With r2SCAN+rVV10, we obtain for BiTe₃Y₄ (#166) a formation energy from the elements of -1.5 eV atom⁻¹.
With r2SCAN+rVV10, we obtain for Nd₂O₇Zr₂ (#227) a formation energy from the elements of -3.8 eV atom⁻¹. When it is measured, the formation enthalpy is -967.24 kcal/mol (298 K).
With r²SCAN, we obtain for MAX-phase AlCHf₂ a formation energy from the elements of -0.8 eV atom⁻¹.
Calculations on layered perovskite Sr2MoO4 (I4/mmm) with HSE yield a formation energy from the elements of -2.5 eV atom⁻¹.
Calculations on β′-MoO3 (P21/c) with r2SCAN+U yield a formation energy from the elements of -1.9 eV atom⁻¹. Experiment gives MoO3 (molybdite, Pnma) a formation enthalpy of -745.2 kJ/mol (298 K).
With r²SCAN, we obtain for NbO (#221) a formation energy from the elements of -2.2 eV atom⁻¹. Experiment gives NbO (Pm-3m) a formation enthalpy of -405.8 kJ/mol, or -2.103 eV/atom (298 K).
Calculations on O₇Si₂Ti₂ (#12) with PBE0 yield a formation energy from the elements of -3.0 eV atom⁻¹.
With r2SCAN+rVV10, we obtain for B2 ScIr (Pm-3m) a formation energy from the elements of -1.1 eV atom⁻¹. Experiment gives it a formation enthalpy of -179.4 kJ/mol (powder, direct synthesis calorimetry).
Calculations on Hf₃O₈Sn (#2) with r²SCAN yield a formation energy from the elements of -3.3 eV atom⁻¹.
Calculations on α-CaAlF5 (C2/c) with HSEsol yield a formation energy from the elements of -3.9 eV atom⁻¹.
With r2SCAN+rVV10, we obtain for Ag₅Cd₃ (#12) a formation energy from the elements of -0.1 eV atom⁻¹.
Calculations on Cu₇In₈S₁₆Tl (#82) with r2SCANh yield a formation energy from the elements of -0.6 eV atom⁻¹.